Simulation summary

## beta-lead dioxide (P4$_2$/mnm), $\mathrm{Fe_{Pb}}$ defect, 1 in 8
r2SCAN results
remark: doubtful: the moment doesn't fit the electron count, so bands are partly filled on this k-mesh
calculated occupied-unoccupied gap: 0.000 eV

## A15 Ti$_3$Pt, $\mathrm{Cd_{Ti}}$ defect, 8.33% Cd
r2SCAN results
electronic DOS in a window of about ±0.4 eV centered on the Fermi energy: 1.078 states/eV per atom

## bismuth selenobromide (P3m1), 2D form, 4 layers
LDA results
remark: doubtful
electron affinity: 4.68 eV

## molybdenum oxytetrachloride (I4), $\mathrm{N_{O}}$ defect, 1 in 4
HSE06+D3(BJ) results
remark: doubtful: the cell's symmetry or starting geometry may have kept it from a lower structure
calculated occupied-unoccupied gap: 0.000 eV

## (110)-oriented CoNi$_2$Cu surface (P4/mmm), 3.5 Å film
PBEsol+SOC results
magnetic moment: 0.78 μ_B/atom

## Ca5Ag4Zn (P4/mmm), (101) surface, 7.2 Å film
r2SCAN results
calculated band gap: 0.00 eV

## Ti4CrPd3 (P4/mmm), (110) surface, 10.3 Å film
r2SCAN results
remark: doubtful
work function φ: 4.17 eV

## Sb$_2$S$_2$Se (C2/m), neutral $\mathrm{V_{Sb}}$ defect (3-fold site), 30-atom cell, from the pure elements
LDA results
remark: doubtful: it includes the strain energy of another functional's geometry
energy of formation: 2.76 eV

## platinum disulfide, 2D form
mBEEF results
electron affinity: 4.64 eV

## w-BN (P63mc), Cu substituting for B, 1 in 24
r2SCAN-L results
calculated largest energy gap near the Fermi level: 4.667 eV
calculated occupied-unoccupied gap: 0.000 eV
measured: undoped BN (phase not stated): band gap = 5.9 eV (298 K)

## CdI2-type silicon disulfide (P$\bar{3}$m1), 2D form, 1 layer
r2SCAN+rVV10 results
ionization energy: 6.77 eV

## Sb$_2$Se$_2$Te (R$\bar{3}$m), $\mathrm{Ta_{Sb}}$ defect, 1 in 14
r2SCAN+rVV10 results
remark: doubtful
energy of substitution: -0.17 eV

## Zr$_4$RhGe (I422)
PBEsol results
average volume per atom: 19.2 A^3/atom

## BaSr2Fe2Si4O14 (C2)
optPBE-vdW results
maximum site-projected spin moment: 3.853 μ_B

## indium tantalate (C2/m)
r2SCAN+D3(BJ) results
average volume per atom: 14.2 A^3/atom
measured: InTaO4 (P2/c): volume = 11.98 Å³/atom (diffraction)

## Ba$_2$Cu$_2$SSe$_2$ (P$\bar{1}$)
HSE06 results
average volume per atom: 24.7 A^3/atom

## orthorhombic-I ZrO2 (Pbca)
SevenNet-0 (machine-learned potential) results
average volume per atom: 11.7 A^3/atom
measured: ZrO2 (P21/c): volume = 11.73 Å³/atom (298 K, diffraction)

## Ti6Rh7Al16 (Fm-3m), Cu substituting for Rh (site 1 of 2), 1 in 7
HSE06 results
remark: doubtful: it includes the strain energy of another functional's geometry
energy of substitution: 1.78 eV

## (110)-oriented ordered Zr$_{2.5}$Ti$_{0.5}$Zn$_2$ surface (P4/mmm), 9.2 Å film
r2SCAN results
γ$_{surf}$: 1.73 J/m^2

## Hf2GaC (R-3m), (11-20) surface, 6.5 Å film
rev-vdW-DF2 results
remark: doubtful: it includes the strain energy of another functional's geometry
γ$_{surf}$: 2.67 J/m^2

## GaBAs$_2$ (I$\bar{4}$2d), $\mathrm{Hg_{Ga}}$ defect, 1 in 16
HSE06 results
calculated largest energy gap near the Fermi level: 1.338 eV
calculated occupied-unoccupied gap: 0.000 eV

## CrFe$_2$GaC (P4/mmm), neutral $\mathrm{Ga_{Fe}}$ defect, 30-atom cell, from the pure elements
PBEsol results
energy of formation: 1.72 eV

## InAlGa2As2P2 (Pm)
PET-OMat-S (machine-learned potential) results
energy relative to the composition-weighted average of InGa$_3$As$_2$P$_2$ and InAl$_3$As$_2$P$_2$ in their Pmm2 forms: 0.055 meV per atom

## Nb$_6$CuP$_2$ (P$\bar{6}$2m)
r2SCAN results
average volume per atom: 16.0 A^3/atom

## Mg$_{11}$MnB$_4$N$_{12}$ (Amm2), far pair
revPBE0 results
remark: doubtful: it includes the strain energy of another functional's geometry
defect–defect interaction energy (negative if attractive): 0.036 eV

## (100)-oriented CdHg$_2$Te$_3$ surface (I$\bar{4}$m2), 4.6 Å film
HISS results
calculated direct band gap: 2.315 eV

## (100)-oriented MgGa$_2$Al$_2$ surface (I4/mmm), 10.3 Å film
rMS-RPBEl results
work function φ: 4.19 eV

## tetragonal iron disilicide, $\mathrm{Os_{Fe}}$ defect, 1 in 8
LDA results
electronic DOS in a window of about ±0.4 eV centered on the Fermi energy: 0.397 states/eV per atom

## ordered Sn$_{0.5}$Ge$_{0.5}$ (Cm), neutral $\mathrm{Ge_{Sn}}$ defect (next to 3 Ge and 1 Sn), 36-atom cell, Ge-rich
LDA results
energy of formation: 0.20 eV

## Ge2Si5C5 (P3m1), Sn substituting for Si (site 3 of 5), 1 in 20
HISS results
electronic DOS in a window of about ±0.4 eV centered on the Fermi energy: 0.072 states/eV per atom

## La$_2$CuZn$_4$Al$_3$ (P$\bar{4}$m2)
HISS results
electronic DOS in a window of about ±0.4 eV centered on the Fermi energy: 0.383 states/eV per atom
Voigt–Reuss–Hill shear modulus: 45.79 GPa
Hill Young's modulus E$_H$: 114.3 GPa
elastic modulus C$_{11}$: 141.0 GPa
elastic modulus C$_{12}$: 28.06 GPa
elastic modulus C$_{13}$: 57.36 GPa

## (110)-oriented NiGaO$_3$ surface (R$\bar{3}$), 8.0 Å film
HSE06 results
maximum site-projected spin moment: 0.986 μ_B